Simulation summary

According to DFT (r2SCAN), LiMoO2(PO4) in No. 1 has a density of 3.18 g/cm³, an energy above competing phases of 38 meV/atom and a cohesive energy of 5.33 eV/atom.
According to r2SCAN+rVV10, CsPbI3 in No. 63 has an energy of formation of -1.18 eV per atom. When CsPbI3 (Pnma) is measured, the formation enthalpy is -538.9 kJ/mol (solution calorimetry in DMSO).
According to DFT (r2SCAN), TiVP in No. 62 has a volume of 13.4 Å³ per atom.
At the r2SCAN+U, harmonic level, Li4Ni3FeO8 in P-1 shows a lowest optical phonon at Γ (negative if imaginary) by r2SCAN+U of 153 cm⁻¹, a highest phonon at Γ without the LO shift by r2SCAN+U of 594 cm⁻¹, a lowest phonon among the waves that double the cell (negative if imaginary) by r2SCAN+U of 84 cm⁻¹, a most imaginary phonon (negative, or 0 if there is none) by r2SCAN+U of 0 cm⁻¹, a top of the phonon spectrum by r2SCAN+U of 639 cm⁻¹ and a mean phonon frequency by r2SCAN+U of 372 cm⁻¹.
According to r2SCAN+rVV10, CsPd5BiS2 in No. 123 has a volume of 20.2 Å³ per atom.
According to hybrid DFT (HSE06), NaAcTe2 in R-3m has an energy of formation of -1.62 eV per atom.
According to HSE06, of the electrons alone, at long wavelengths, TeO2 in No. 171 has a birefringence of 0.248 and a refractive index of 1.990. Experimentally, TeO2 (P41212) has a refractive index of 2.35. Experimentally, TeO2 (tellurite, Pbca) has a size of the birefringence of 0.35 (single crystal, at 671 nm).
At the DFT (r2SCAN) level, CuSbTe2 in P63mc shows a mean electron mass of 0.14 electron masses.
According to DFT (r2SCAN), TlMo2N4 in I-4 has a calculated band gap of 0.00 eV.
At the DFT (r2SCAN) level, Sc2Be3P4 in No. 186 shows an energy of formation of -0.93 eV per atom.
At the DFT (r2SCAN) level, LaNi3B2 in No. 191 shows a net moment of 0.00 μB per atom.
According to DFT (r2SCAN), Ag3PS4 in I-42m has a volume of 21.7 Å³ per atom. In the lab, Ag3PS4 (Pmn21) shows a volume of 21.32 Å³/atom (diffraction).
At the r2SCAN+rVV10 level, TlI3 in No. 166 shows a static permittivity of 16.6.
According to DFT (r2SCAN), LiDyPdBi in No. 216 has an energy of formation of -0.62 eV per atom.
According to hybrid DFT (HSE06), BaB2Se4 in No. 66 has a calculated least direct gap of 2.67 eV.
According to DFT (r2SCAN), NaLiUO4 in Pnma (remark: without LO-TO splitting) has a top optical phonon of 785 cm⁻¹.
At the r2SCAN+rVV10 level, TlI in No. 194 shows a calculated band gap of 2.11 eV. Experimentally, TlI (Cmcm) has a band gap of 2.79 eV.
According to Boltzmann transport in two models of scattering (r2SCAN's bands fitted to HSE06's, with spin-orbit coupling), Tl2PbOsO6 in No. 148 has a two-signed Seebeck coefficient at 600 K of -57 μV/K.
According to DFT (r2SCAN), Li3La7(BO3)8 in P1 (gap: HSE06, wavelength: 266, thickness: 500) has a calculated Kane energy of the transition across the least direct gap of 0.04 eV.
At the DFT (r2SCAN) level, Rb2HfF6 in P-3m1 shows an electronic permittivity of 2.13, a lowest optical vibration of 47 cm⁻¹, a highest vibration at Γ, with the longitudinal shift of 589 cm⁻¹, a largest principal refractive index of 1.47 and a largest principal Born charge of Hf of 4.37 e.
According to AMSET (r2SCAN's bands fitted to HSE06's, with spin-orbit coupling), ZnBe3Se4 in No. 121 (temperature: 300, bands: hse06, carriers: holes, doping: 19) has a rate at which polar phonons scatter holes in the pure crystal at 300 K of 28.0 per ps and a Seebeck coefficient with 10¹⁹ holes per cm³ at 300 K by AMSET of 274 μV/K.
According to DFT-PBEsol, SrCoSi in P4/nmm has a phonon-limited resistivity at 300 K along the best direction of 15.59 μΩ cm, a ratio of the highest to the lowest resistivity by direction of 1.40, a phonon-limited resistivity at 77 K by Ziman's formula of 2.80 μΩ cm, a rise of the phonon-limited resistivity with temperature at 300 K of 0.38 % per K, a Drude lifetime of the electrons at 300 K of 22.4 fs and a plasma energy in PBEsol of 3.36 eV.
According to DFT (r2SCAN), fluorite-type LaH2 in No. 225 has an energy of formation of -0.74 eV per atom. In the lab, it shows a formation enthalpy of -48.3 kcal/mol (298 K).
According to hybrid DFT (HSE06), LaHTe in No. 129 has a calculated band gap of 0.55 eV.